First-principles data

With r2SCAN, we obtain for In substituting for Ge in Bi2Ge3O9 in P63/m (1 in 6) a computed largest energy gap near the Fermi level of 3.619 eV and a computed energy separation between the highest filled and lowest empty states of 0.000 eV.
With HSE06, we obtain for a Ba-for-Rb substitution (Ba_Rb) in RbK2Bi in Fm-3m (substituted fraction x = 1/8) a computed largest energy gap near the Fermi level of 0.484 eV and a largest local magnetic moment (spin contribution) of 0.037 μ_B.
With r2SCAN, we obtain for the neutral Mg self-interstitial (Mg_i) in MgZn3SeTe3 in Pmm2 (32-atom simulation cell) a computed largest energy gap near the Fermi level of 1.045 eV and a computed energy separation between the highest filled and lowest empty states of 1.045 eV.
With r2SCAN+D3(BJ)-ATM, we obtain for an In-for-Ga substitution (In_Ga) in β-copper gallium oxide (doped with 25% indium) a computed largest energy gap near the Fermi level of 0.304 eV and a computed energy separation between the highest filled and lowest empty states of 0.304 eV. As measured, undoped CuGaO2 (Pna21) has a band gap of 1.47 eV (powder, diffuse reflectance absorption edge).